At the DFT-r2SCAN level, FLuSe [P4/nmm] shows a density of 8.959 g/cm³, a nearest-neighbor distance averaged over all atoms of 2.571 Å, an a-axis lattice constant of 3.790 Å, a lattice parameter c of 7.043 Å and an avg. NN distance at the Lu site (4 neighbors) of 2.430 Å.
At the DFT-r2SCAN level, ZrTiSi$_{2}$ (zirconium titanium silicide) [P2$_{1}$/m] shows a density of 4.976 g/cm³, a nearest-neighbor distance averaged over all atoms of 2.540 Å, an a-axis lattice constant of 5.169 Å, a b lattice parameter of 3.712 Å, a lattice parameter c of 6.793 Å and a ∠(a, c) of the conventional cell of 91.20 °.
According to DFT-r2SCAN, quaternary Heusler CoCrFeGa (remark: doubtful: the cells may be in different spin or electronic states, so their differences needn't come from the stated change) has a density of 8.376 g/cm³, a nearest-neighbor distance averaged over all atoms of 2.479 Å, an a-axis lattice constant of 5.724 Å and an avg. NN distance at the Ga site (8 neighbors) of 2.479 Å. In the lab, it shows a = 5.79 Å (polycrystal, 295 K, X-ray diffraction).
According to DFT-HSE06, Ba$_{2}$CaO$_{3}$ (barium calcium oxide) [Immm] has a density of 5.387 g/cm³, a nearest-neighbor distance averaged over all atoms of 2.551 Å, an a-axis lattice constant of 3.691 Å, a lattice parameter c of 11.40 Å and an avg. NN distance at the Ca site (6 neighbors) of 2.534 Å.
According to DFT-r2SCAN, LaPtCu2 [R3m] has a density of 9.832 g/cm³, a nearest-neighbor distance averaged over all atoms of 2.620 Å, an a-axis lattice constant of 4.266 Å, a lattice parameter c of 14.82 Å and an avg. NN distance at the Pt site (10 neighbors) of 2.805 Å.
At the DFT-HSE06 level, Li2Ga2SeSTe2 [P1] shows a density of 4.219 g/cm³, a nearest-neighbor distance averaged over all atoms of 2.433 Å, an a-axis lattice constant of 6.022 Å, a b lattice parameter of 6.076 Å, a lattice parameter c of 6.902 Å and a mean interatomic distance between selenium and its 4 nearest neighbouring atoms of 2.496 Å.
According to DFT-r2SCAN, Be$_{3}$PbSSe$_{2}$Te [Cm] has a density of 5.269 g/cm³, a nearest-neighbor distance averaged over all atoms of 2.329 Å, an a-axis lattice constant of 7.712 Å, a b lattice parameter of 7.984 Å, a lattice parameter c of 5.709 Å and a ∠(a, c) of the conventional cell of 98.28 °.
At the DFT-r2SCAN level, Au10ZnAg [C2/m] shows a density of 17.22 g/cm³, a nearest-neighbor distance averaged over all atoms of 2.836 Å, an a-axis lattice constant of 8.183 Å, a b lattice parameter of 8.324 Å, a lattice parameter c of 6.393 Å and a ∠(a, c) of the conventional cell of 108.3 °.
At the DFT-PBEsol level, Ba$_{2}$O$_{7}$Sb$_{2}$ [C2/m] shows a density of 4.800 g/cm³, a nearest-neighbor distance averaged over all atoms of 2.016 Å, an a-axis lattice constant of 6.943 Å, a b lattice parameter of 11.23 Å, a lattice parameter c of 5.748 Å and a ∠(a, c) of the conventional cell of 103.5 °.
At the DFT-PBEsol level, Mg$_{2}$LuAg intermetallic [F-43m] shows a density of 6.611 g/cm³, a nearest-neighbor distance averaged over all atoms of 3.001 Å, an a-axis lattice constant of 6.931 Å and an avg. NN distance at the Lu site (8 neighbors) of 3.001 Å.
At the DFT-r2SCAN level, Mg$_{2}$CdSnTe$_{4}$ (magnesium cadmium tin telluride) [P2/m] shows a density of 5.776 g/cm³, a nearest-neighbor distance averaged over all atoms of 3.003 Å, an a-axis lattice constant of 7.436 Å, a b lattice parameter of 4.315 Å, a lattice parameter c of 7.497 Å and a ∠(a, c) of the conventional cell of 109.2 °.
According to DFT-HSE06, CuGaTe$_{2}$ (copper gallium ditelluride) [P-4m2] has a density of 5.842 g/cm³, a nearest-neighbor distance averaged over all atoms of 2.600 Å, an a-axis lattice constant of 4.260 Å, a lattice parameter c of 6.084 Å and an avg. NN distance at the Te site (4 neighbors) of 2.618 Å. In experiments on CuGaTe2 (chalcopyrite, I-42d), the density is 5.99 g/cm³.
At the DFT-r2SCAN level, Heusler Co$_{2}$ScSn (biaxially strained by +3% in the (001) plane) shows a density of 7.628 g/cm³, a nearest-neighbor distance averaged over all atoms of 2.712 Å, a shortest Sc–X distance (X in the first shell) of 2.712 Å, a distance from scandium to the furthest atom in its first coordination sphere of 2.712 Å and a strain perpendicular to the (001) plane of -2.031 %.
According to DFT-r2SCAN, BaSr$_{3}$Ni$_{4}$Si$_{4}$ (barium strontium nickel silicide) [I4mm] has a density of 4.226 g/cm³, a nearest-neighbor distance averaged over all atoms of 2.598 Å, an a-axis lattice constant of 5.690 Å, a lattice parameter c of 18.14 Å, a mean interatomic distance between barium and its 13 nearest neighbouring atoms of 3.633 Å and a mean interatomic distance between strontium and its 13 nearest neighbouring atoms of 3.524 Å.
At the DFT-r2SCAN level, MnAl$_{2}$ intermetallic [P4/mmm] shows a density of 3.692 g/cm³, a nearest-neighbor distance averaged over all atoms of 2.524 Å, an a-axis lattice constant of 4.292 Å, a lattice parameter c of 2.660 Å and an avg. NN distance at the Al site (15 neighbors) of 3.182 Å.
At the DFT-r2SCAN level, AlAsC$_{2}$Ta$_{4}$ [P-6m2] shows a density of 12.35 g/cm³, a nearest-neighbor distance averaged over all atoms of 2.332 Å, an a-axis lattice constant of 3.208 Å, a lattice parameter c of 12.82 Å and an avg. NN distance at the Al site (12 neighbors) of 3.030 Å.
At the r2SCAN+rVV10 level, S$_{2}$SeTeZn$_{4}$ [Pmm2] shows a density of 4.970 g/cm³, a nearest-neighbor distance averaged over all atoms of 2.450 Å, an a-axis lattice constant of 4.077 Å, a b lattice parameter of 8.136 Å, a lattice parameter c of 5.361 Å and a mean interatomic distance between selenium and its 4 nearest neighbouring atoms of 2.493 Å.
According to DFT-r2SCAN, Rb$_{2}$SrPb$_{2}$Se$_{4}$ (rubidium strontium lead selenide) [C2/m] has a density of 5.213 g/cm³, a nearest-neighbor distance averaged over all atoms of 2.957 Å, an a-axis lattice constant of 18.63 Å, a b lattice parameter of 4.338 Å, a lattice parameter c of 8.831 Å and a ∠(a, c) of the conventional cell of 118.1 °.
At the DFT-r2SCAN level, Be3N2 [P63/mmc] shows a density of 2.698 g/cm³, a nearest-neighbor distance averaged over all atoms of 1.685 Å, an a-axis lattice constant of 2.836 Å, a lattice parameter c of 9.728 Å and a Be-site bond distance averaged over the first neighbor shell of 1.735 Å. Experimentally, it has a density of 2.71 g/cm³ (β, hexagonal, theoretical (X-ray) density) and a = 2.841, c = 9.693 Å (β).
At the DFT-r2SCAN level, CHfN$_{3}$Ta$_{3}$ [Amm2] shows a density of 14.56 g/cm³, a nearest-neighbor distance averaged over all atoms of 2.188 Å, an a-axis lattice constant of 3.147 Å, a b lattice parameter of 6.277 Å, a lattice parameter c of 8.954 Å and an avg. NN distance at the Ta site (6 neighbors) of 2.229 Å.
At the DFT-r2SCAN level, Ag$_{2}$S$_{2}$Se$_{2}$SiZn [C2] shows a density of 4.933 g/cm³, a nearest-neighbor distance averaged over all atoms of 2.310 Å, an a-axis lattice constant of 8.242 Å, a b lattice parameter of 10.49 Å, a lattice parameter c of 5.738 Å and a ∠(a, c) of the conventional cell of 133.9 °.
At the DFT-r2SCAN level, Ag$_{2}$HgZrTe$_{4}$ (silver mercury zirconium telluride) [I-42m] shows a density of 6.212 g/cm³, a nearest-neighbor distance averaged over all atoms of 2.788 Å, an a-axis lattice constant of 6.492 Å, a lattice parameter c of 12.91 Å and an avg. NN distance at the Zr site (4 neighbors) of 2.770 Å.
At the r2SCAN+D3(BJ) level, VHgBr4 [C2/m] (remark: not the ground state) shows a density of 5.699 g/cm³, a nearest-neighbor distance averaged over all atoms of 2.662 Å, an a-axis lattice constant of 14.05 Å, a b lattice parameter of 3.891 Å, a lattice parameter c of 6.957 Å and a ∠(a, c) of the conventional cell of 119.0 °.
At the DFT-r2SCAN level, FrTlInCl$_{3}$ (francium thallium indium chloride) [Cmmm] shows a density of 4.748 g/cm³, a nearest-neighbor distance averaged over all atoms of 3.096 Å, an a-axis lattice constant of 6.752 Å, a b lattice parameter of 19.91 Å, a lattice parameter c of 6.750 Å and a mean interatomic distance between thallium and its 6 nearest neighbouring atoms of 3.320 Å.
According to DFT-r2SCAN, ScZn$_{2}$Al intermetallic [P4/mmm] has a density of 5.083 g/cm³, a nearest-neighbor distance averaged over all atoms of 2.855 Å, an a-axis lattice constant of 4.061 Å, a lattice parameter c of 4.016 Å and an avg. NN distance at the Al site (12 neighbors) of 2.861 Å.
According to r2SCAN+D3(BJ), Al$_{2}$SSe [Cm] has a density of 2.826 g/cm³, a nearest-neighbor distance averaged over all atoms of 2.353 Å, an a-axis lattice constant of 10.06 Å, a b lattice parameter of 3.668 Å, a ∠(a, c) of the conventional cell of 106.5 ° and an avg. NN distance at the Al site (4 neighbors) of 2.432 Å.
According to DFT-r2SCAN, MoWAu8 [Cmmm] has a density of 18.11 g/cm³, a nearest-neighbor distance averaged over all atoms of 2.838 Å, an a-axis lattice constant of 4.023 Å, a b lattice parameter of 21.02 Å, a lattice parameter c of 4.023 Å and an avg. NN distance at the Mo site (12 neighbors) of 2.837 Å.
At the DFT-r2SCAN level, IrO$_{2}$ (iridium dioxide) [Pa-3] shows a density of 12.64 g/cm³, a nearest-neighbor distance averaged over all atoms of 2.006 Å, an a-axis lattice constant of 4.902 Å and an avg. NN distance at the Ir site (6 neighbors) of 2.006 Å. Measurements on IrO2 (tetragonal, P42/mnm) find a density of 11.7 g/cm³ (298 K).
According to DFT-r2SCAN, YLuH4 [P4/mmm] (1 + 1 superlattice) has a density of 6.718 g/cm³, a nearest-neighbor distance averaged over all atoms of 2.186 Å, an a-axis lattice constant of 3.600 Å, a lattice parameter c of 5.111 Å, a mean interatomic distance between lutetium and its 8 nearest neighbouring atoms of 2.176 Å and a mean interatomic distance between yttrium and its 8 nearest neighbouring atoms of 2.240 Å.
At the DFT-r2SCAN level, In$_{6}$AlAs$_{7}$ (indium aluminum arsenide) [I-4m2] shows a density of 5.329 g/cm³, a nearest-neighbor distance averaged over all atoms of 2.607 Å, an a-axis lattice constant of 4.276 Å, a lattice parameter c of 42.28 Å and an avg. NN distance at the As site (4 neighbors) of 2.618 Å.
According to DFT-r2SCAN, Na3Li2I5 [Imm2] has a density of 3.494 g/cm³, a nearest-neighbor distance averaged over all atoms of 2.943 Å, an a-axis lattice constant of 4.227 Å, a b lattice parameter of 21.41 Å, a lattice parameter c of 7.536 Å and an avg. NN distance at the Na site (8 neighbors) of 3.499 Å.
According to DFT-HSE06, InNbO$_{3}$ (indium niobium oxide) [P4mm] has a density of 5.122 g/cm³, a nearest-neighbor distance averaged over all atoms of 2.034 Å, an a-axis lattice constant of 3.808 Å, a lattice parameter c of 5.717 Å and an avg. NN distance at the In site (8 neighbors) of 2.893 Å.